DFT results

At the MACE-MPA-0 (machine-learned potential) level, InPO₄ (indium phosphate) [No. 152] shows a cell volume per atom of 15 Å3/atom. In experiments on InPO4 (Cmcm), the volume is 11.75 Å³/atom (diffraction).

According to DFT-PBEsol, Bi₂Cu₃Ag₃ [No. 25] (under biaxial strain of +3% in the (001) plane) has a density of states within about 0.2 eV of the Fermi energy of 0.388 states/eV per atom.